First-principles data

DFT (r2SCAN) run on Zn3SeS2 (space group Imm2) finished: bulk modulus K = 74 GPa
RPBE run on TiTaMo(2 0 -1) surface (space group #12) finished: Ead of H using RPBE = -0.817 eV
hybrid DFT (HSE06) run on CuCd2GaS4 (space group Cm) finished: net spin moment = 0.00 μ_B/atom
G₀W₀@r2SCAN run on NaY(SO4)2 (space group C2/m) finished: calculated Eg (G0W0) = 9.03 eV
RPBE run on CuTeSe(2 0 1) surface (space group #198) finished: surface energy σ = 0.05 J/m2
RPA, on RPBE's structures run on TiPt7(0 0 1) surface (space group #139), sites: 1 finished: adsorption energy of OH in the random phase approximation = 0.11 eV
r2SCANh run on YScSe3 (space group #63) finished: V/N = 23.6 Å³ per atom
hybrid DFT (HSE06) run on TiSnO3 (space group #87) finished: ΔEf = -2.37 eV atom⁻¹
r2SCAN+rVV10 run on InTe5 (space group #8) finished: bulk modulus K = 42 GPa
DFT (r2SCAN) run on CrB-type HfAl, face: (0 1 0) finished: γ_(010) for the most stable termination = 1.89 J/m2
DFT (r2SCAN) run on rock-salt NbC (space group Fm-3m) finished: ΔEf = -0.64 eV atom⁻¹ [experiment: formation enthalpy = -141.4 kJ/mol (cubic, 298 K)]
DFT (r2SCAN) run on Ca5LaPd6 (space group #65) finished: bulk modulus K = 61 GPa
r2SCAN+rVV10 run on Ag2BeSnSe4 (space group I-42m), (111) surface (remark: may be polar) finished: surface energy σ = 0.51 J/m2
r2SCAN+rVV10 run on BaCuTeF (space group #11), treated as non-magnetic finished: ΔEf = -2.17 eV atom⁻¹
hybrid DFT (HSE06) run on Ba16Cu31InO32 (space group #12) finished: net spin moment = 0.00 μ_B/atom
r2SCAN+rVV10 run on Ba4Hf3TiO12(2 1 0) surface (space group #229) finished: surface energy σ = 1.62 J/m2
DFT (r2SCAN) run on Cu2Al2TeS3 (space group #5) finished: ρ_calc = 4.13 g/cm3, decomposition energy ΔEd (compound minus competing phases) = 46 meV per atom, energy of cohesion = 4.05 eV atom⁻¹
DFT (r2SCAN) run on Zr3GeSi (space group Cmmm), (010) surface finished: surface energy σ = 2.21 J/m2
hybrid DFT (HSE06) run on Ba2Cu2ThTe5 (space group C2/m) finished: calculated minimum direct energy gap = 0.90 eV, calculated band gap with SOC = 0.53 eV
DFT (r2SCAN) run on Al6Ge5 (space group #167) finished: net spin moment = 0.00 μ_B/atom
r2SCAN+rVV10 run on NaSCN (space group #62) finished: V/N = 17.9 Å³ per atom [experiment: volume = 19.36 Å³/atom (diffraction)]
the study of a defect (r2SCAN, against HSE06's band edges) run on La3Al5O12 garnet, O_i center finished: ΔEf of the defect at midgap under optimal growth conditions for its formation = 2.85 eV, midgap interstitial formation energy E_form relative to the elemental phase = 1.75 eV
r2SCAN+rVV10 run on orthorhombic BiSbSe3 (space group #62) finished: ΔEf = -0.36 eV atom⁻¹
DFT-PBEsol run on In2Ga4O9 (space group #165) finished: net spin moment = 0.00 μ_B/atom
DFT (r2SCAN) run on YPtSi(2 0 1) surface (space group #62) finished: surface energy σ = 1.50 J/m2
DFT (r2SCAN) run on Y2RhZn(2 0 -1) surface (space group #11) finished: surface energy σ = 1.08 J/m2
DD-r2SCANH with spin-orbit coupling run on Ta3N5 (space group Cmcm) finished: calculated energy band gap = 2.27 eV
hybrid DFT (HSE06) run on SrCu2S2 (space group #164), elements: metals finished: lowest antisite pair formation energy = 1.36 eV
DFT (r2SCAN) run on HfZr2Se6(0001) surface (space group #164) finished: ionization energy = 5.98 eV
r2SCAN+rVV10 run on rock-salt CoO (space group Fm-3m) finished: V/N = 9.4 Å³ per atom [experiment: volume = 9.65 Å³/atom (diffraction)]
r2SCAN+rVV10 run on Sr2Pd2Sb(1 0 1) surface (space group #15) finished: vacuum work function = 3.32 eV
DFT (r2SCAN) run on ZnMnSi2O6(0 1 0) surface (space group #15) finished: surface energy σ = 0.84 J/m2